First-principles data

1. SnHgSe2 [R-3m, no. 166]: PBE (remark: without LO-TO splitting) ω_max(Γ) 127 cm-1
2. β-NaFeO2-type ZnGeN2: PBE (remark: without LO-TO splitting) ω_max(Γ) 737 cm-1 [observed: highest zone-centre phonon 785.9 cm⁻¹ (single crystal, polarized micro-Raman)]